Formula  Space group  System  Method  Remark  Result  lab value
ordered Mg0.375Zn0.625S0.125Se0.875  No. 6  (010) in-plane biaxial strain of -1.5%  PBE0@PBE  -  theoretical electronic band gap 3.3 eV  -
HfZrSe4  I-4m2  +3% uniaxial strain along [001]  PET-OMat-S+D3(BJ) (machine-learned potential)  without LO-TO splitting  maximum zone-center phonon frequency (no LO-TO splitting) 209 cm-1  -
ordered Sn0.75Ge0.25O2  No. 3  uniaxial [010] strain of +1%  HSE06@PBE  -  theoretical electronic band gap 3.0 eV  -
Ta2WMoC4  Amm2  +3% biaxial strain in the (010) plane  r2SCAN  -  theoretical electronic band gap 0.0 eV  -
GaP  F-43m  on the lattice of InP  PET-MAD-S 1.6 (machine-learned potential)  without LO-TO splitting  maximum zone-center phonon frequency (no LO-TO splitting) 263 cm-1  unstrained GaP (zinc blende, F-43m): highest zone-centre phonon 367 cm⁻¹ (Raman spectroscopy)
211 MAX phase Nb2AlC  -  -  MACE-MPA-0 (machine-learned potential)  -  mean atomic volume 15 A^3/atom  -
ScPb2TaO6  No. 25  -  r2SCAN  doubtful: it includes the strain energy of another functional's geometry  formation energy per atom -2.6 eV per atom  -
Ni2Cu3Al3  No. 12  -  r2SCAN  doubtful  c-axis length 6.210 Å; longest Ni bond length in the first coordination shell 2.849 Å  -
Sc3GaO6  No. 146  at 5 GPa  r2SCAN+D3(BJ)-ATM  -  mean atomic volume 11 A^3/atom  -
MoP  P63/mmc  started as wurtzite  WC  doubtful: it includes the strain energy of another functional's geometry  total energy with respect to the WC structure type 663.2 meV per atom  -
WC-type MoN  -  -  revTPSS  doubtful: it includes the strain energy of another functional's geometry  relative energy vs. the P63mc polymorph 115.2 meV per atom  -
Li2SbPO6  No. 148  -  HSE06  -  theoretical minimum direct band gap 3.961 eV  -
EuIn2As2  No. 194  -  PBE+U  -  unit cell dimension a 4.292 Å; c-axis length 18.16 Å  a = 4.207, c = 17.889 Å (hexagonal, single crystal, 90 K)
ZrNbSiN  R3m  -  r2SCAN  -  mean atomic volume 15 A^3/atom  -
Co2NiAg  No. 156  uniaxial [0001] strain of +0.5%  EAM (force field)  -  energy relative to the unstrained structure 0.187 meV per atom; uniaxial stress σ (positive in tension) 0.926 GPa  -
Rh  Fm-3m  at 5 GPa  PBEsol  -  electronic density of states near the Fermi level (within about 0.2 eV) 1.222 states/eV per atom; mean Fermi velocity ⟨v_F⟩ 6.394 10⁵ m/s; m.p. 2411 K  Rh (fcc, Fm-3m) at ambient pressure: melting point 1964 °C